First-principles data

formula; symmetry; theory; r2SCAN volume at 300 K including vibrational effects [Å^3/atom]; experiment
rock salt MgS; Fm-3m; r2SCAN+rVV10, at 300 K with vibrations; 17.77; volume = 17.61 Å³/atom (diffraction)